Task: estimate the LDA result for RuNi2Si2 (space group I4/mmm).
Answer: electronic DOS in a window of about ±0.2 eV centered on the Fermi energy 0.447 states/eV per atom

Q: What does GGA-PBEsol give for orthorhombic Nb5As (space group Cmmm, orthorhombic)?
A: The electronic DOS in a window of about ±0.2 eV centered on the Fermi energy is 0.810 states/eV per atom.

Q: What does HSE06 give for CdS (space group R3m) (at 1.5 GPa)?
A: The volumetric strain is -2.369 %.

Task: estimate the r²SCAN result for orthorhombic Cd3BeS2Te2 (space group Pmm2, orthorhombic) (remark: without LO-TO splitting).
Answer: highest optical phonon frequency at Γ 453 cm⁻¹

Task: estimate the r²SCAN result for Cs2CeI6 (space group P-3m1).
Answer: formation energy -1.75 eV per atom

Q: What does r²SCAN give for L12 titanium trialuminide (space group Pm-3m, cubic) (-0.75% biaxial strain parallel to (001))?
A: The cell volume per atom is 15.3 Å^3/atom.

Q: What does optPBE-vdW give for rhombohedral La2SnBr2 (space group R-3m, rhombohedral)?
A: The B_0 is 21 GPa.

Task: estimate the BLYP result for tetragonal TiCo2Al (space group P4/mmm, tetragonal) (lattice fixed to that of TiRu2Al).
Answer: magnetization M 0.27 Bohr magnetons per atom
In experiments on unstrained TiCo2Al (L2_1 Heusler, Fm-3m), the saturation moment per atom is 0.185 μB.

Q: What does vdW-DF3-opt2 give for trigonal Sr6IrO (space group P-31m, trigonal) (under uniaxial strain of -0.8% in the [0001] direction)?
A: The electronic DOS in a window of about ±0.2 eV centered on the Fermi energy is 0.662 states/eV per atom.

Q: What does r²SCAN give for monoclinic Hf2ZrTiN4 (space group C2/m, monoclinic) (+3% biaxial strain parallel to (100), zero out-of-plane strain)?
A: The electronic DOS in a window of about ±0.2 eV centered on the Fermi energy is 0.392 states/eV per atom, the energy relative to the unstrained structure is 36.99 meV per atom and the mean biaxial stress (tension positive) is 16.87 GPa.

Task: estimate the GGA-PBEsol result for Hf2FeIr2NiAl2 (space group P-4m2).
Answer: lowest q = 0 optical phonon frequency ν_opt (minus sign if imaginary) 94.82 cm⁻¹

Task: estimate the SevenNet-0+D3(BJ) (machine-learned potential) result for C4H6N2S2Sn (space group Pmmn) (at 2 GPa).
Answer: cell volume per atom 11.8 Å^3/atom
In the lab, C4H6N2S2Sn (Pmmn) at ambient pressure shows a volume of 13.92 Å³/atom (174 K, diffraction).

Q: What does SG4 give for orthorhombic Ba8Cu3Au3Zn2 (space group Fmm2, orthorhombic) (ordering with Fmm2 symmetry, 25% of pairs unlike)?
A: The electronic DOS in a window of about ±0.4 eV centered on the Fermi energy is 0.749 states/eV per atom.

Q: What does mBEEF give for orthorhombic TaMn4PtC2 (space group Immm, orthorhombic) (remark: doubtful: it includes the strain energy of another functional's geometry)?
A: The formation energy is -0.06 eV per atom.

Task: estimate the GGA-PBEsol result for Mg3Hg3Se5Te (space group P3m1).
Answer: c44 11.92 GPa, Poisson's ratio (Voigt–Reuss–Hill average) 0.368, longitudinal wave velocity of the polycrystalline aggregate 3.339 km s⁻¹, transverse elastic wave velocity in the polycrystal 1.526 km s⁻¹ and Debye temperature Θ_D from the average sound velocity 167.5 K

Task: estimate the r2SCAN+D4 result for C16H2Br2F10N4 (space group P-1) (at 2 GPa).
Answer: hole effective mass (harmonic mean over directions) 2.100 m_0

Task: estimate the r²SCAN result for tetragonal Sc3TiPd4 (space group I4/mmm, tetragonal) (-1% biaxial strain parallel to (001)).
Answer: strain perpendicular to the (001) plane 1.310 %

Task: estimate the HSE06 result for monoclinic CaCdNb4O12 (space group C2/m, monoclinic) (ε = -1.5% along [010], all other strain components zero).
Answer: calculated energy gap 4.86 eV

Task: estimate the r²SCAN result for monoclinic Cd3SbBr3 (space group Pm, monoclinic).
Answer: formation energy -0.75 eV per atom

Task: estimate the PET-MAD-S 1.6 (machine-learned potential) result for trigonal MgHg2STe2 (space group P3m1, trigonal).
Answer: lowest q = 0 optical phonon frequency ν_opt (minus sign if imaginary) 19.31 cm⁻¹

Task: estimate the GGA-PBEsol result for cubic Cd3In (space group Pm-3m, cubic).
Answer: electronic DOS in a window of about ±0.2 eV centered on the Fermi energy 0.336 states/eV per atom and Fermi-surface average of v_F 14.40 10⁵ m/s

Task: estimate the MVS result for tetragonal MoSi2 (molybdenum disilicide) (space group P4/mmm, tetragonal) (lattice fixed to that of FeSi2).
Answer: electronic DOS in a window of about ±0.2 eV centered on the Fermi energy 0.568 states/eV per atom and Fermi-surface average of v_F 4.020 10⁵ m/s

Task: estimate the r2SCAN+D3(BJ) result for CH3Cl3Sn (space group Pnma) (at 4 GPa).
Answer: cell volume per atom 15.5 Å^3/atom
When CH3Cl3Sn (Pnma) at ambient pressure is measured, the volume is 20.38 Å³/atom (293 K, diffraction).

Q: What does r²SCAN give for hexagonal RbAlPH (space group P63mc, hexagonal)?
A: The average electron effective mass is 0.43 m_0.